First-principles data

With r²SCAN+SOC, we obtain for Ni2CuGa (P4/mmm) ([110]–[001] shear strain: +6.75%) (remark: doubtful) a mean magnitude of the group velocity on the Fermi surface of 3.947 10⁵ m/s.

With DFT-PBEsol, we obtain for MgCu2SiS2Se2 (Fmm2) an atomic volume of 19.8 Å^3/atom.

Calculations on Na3WO3F3 (R3) with SOGGA11 (remark: doubtful: it includes the strain energy of another functional's geometry) yield a heat of formation of -2.30 eV atom⁻¹.

Calculations on Mg2AgSb (Fm-3m) with PET-MAD-S 1.6 (machine-learned potential) yield an atomic volume of 21.0 Å^3/atom.

With DFT-PBEsol, we obtain for hcp Ti (uniaxial [1-100] strain of -2.4%) a resistivity ρ at 300 K of 52.8 uOhm cm. As measured, unstrained Ti (P63/mmc) has a resistivity of 39 μΩ cm (polycrystal, 273 K, handbook value).

With PBEsol+D3(BJ), we obtain for KCdP (P63/mmc) an electron band mass of 0.06 mₑ.

Calculations on PbLa2TiO6 (P21/c) with SevenNet-l3i5 (machine-learned potential) yield an atomic volume of 15.0 Å^3/atom.

With PBE0, we obtain for CaBeF4 (I41/a) a calculated lowest direct band-gap energy E_dir of 11.14 eV.

With HISS, we obtain for BaEu3Zn2 (P4mm) an atomic volume of 38.0 Å^3/atom.

Calculations on AlBAs2 (P-4m2) with r²SCAN0 yield an atomic volume of 17.7 Å^3/atom.

With DFT (LDA), we obtain for SnB2TiS6 (R-3) (-0.5% equibiaxial strain in (0001)) an atomic volume of 18.7 Å^3/atom.

Calculations on delta-NbNi3 (uniaxial [010] strain of +2%) with DFT-PBEsol yield a calculated E_gap of 0.00 eV.

With DFT-PBEsol, we obtain for BeCuGaSe3 (Cm) a calculated E_gap of 0.65 eV.

With r²SCAN+D4, we obtain for La3Au (P4/mmm) a heat of formation of -0.40 eV atom⁻¹.

With GAM, we obtain for CsNaS2 (Imm2) a heat of formation of -0.70 eV atom⁻¹.

With optB88-vdW, we obtain for InAl5P3Sb3 (P3m1) (remark: doubtful: it includes the strain energy of another functional's geometry) a heat of formation of -0.33 eV atom⁻¹.

With HISS, we obtain for Sc4Ti2MgZnN2 (I4/mmm) a calculated E_gap of 0.00 eV.

With DFT-r2SCAN, we obtain for CGe3Si (Imm2) a heat of formation of 0.44 eV atom⁻¹.

Calculations on Hf2CN (Pmmn) with DFT (LDA) yield an atomic volume of 11.6 Å^3/atom.

With vdW-DF3-opt1, we obtain for ReRh2 (Cmcm) a calculated E_gap of 0.00 eV.

Calculations on RuCoAl (Cmcm) (-1.6% equibiaxial strain in (001)) with PBEsol+SOC yield a mean density of states in a window of roughly ±0.2 eV centred on EF of 1.028 states/eV per atom, a largest local spin magnetic moment μ_spin of 1.514 μB and a magnitude of the largest atomic orbital magnetic moment of 0.081 μB.

With DFT-PBEsol, we obtain for TaCu2Al (P4/mmm) (remark: doubtful) a mean density of states in a window of roughly ±0.2 eV centred on EF of 0.479 states/eV per atom and a mean magnitude of the group velocity on the Fermi surface of 5.991 10⁵ m/s.

Calculations on MoCoSi (P-62m) (at the lattice parameters of TiCoSi) with DFT-HSE06 yield a calculated E_gap of 0.00 eV.

With DFT-r2SCAN, we obtain for AgPF4 (P4/mmm) a heat of formation of -1.40 eV atom⁻¹.

With MS0, we obtain for Cu2SnGeO6 (Pmm2) (remark: not the ground state) a largest local spin magnetic moment μ_spin of 0.722 μB.

Calculations on Sr2SiO4 (P21/m) with MACE-MPA-0 (machine-learned potential) (remark: without LO-TO splitting) yield a highest-frequency Γ mode without LO–TO splitting of 873 cm-1.

Calculations on Hf3TiCN3 (Pm-3m) with SOGGA yield an atomic volume of 11.1 Å^3/atom.

With HLE16, we obtain for Ag2HgGeSSe3 (Cm) an electron band mass of 0.16 mₑ.

With PET-OMat-S (machine-learned potential), we obtain for Mn2FeSi (Pmmm) a heat of formation of -0.29 eV atom⁻¹.

Calculations on Ba2CaCl6 (P-62m) with PBE0-1/3+SOC (remark: without LO-TO splitting) yield a highest-frequency Γ mode without LO–TO splitting of 234 cm-1.

Calculations on Pb3MgPtTe5 (R3m) with PET-OMat-S (machine-learned potential) yield a heat of formation of -0.38 eV atom⁻¹.

With AM05, we obtain for RbK4AgO2Te (P4/mmm) an alloy formation enthalpy from the P4/mmm parent compounds Rb5AgO2Te and K5AgO2Te of 0.454 meV per atom.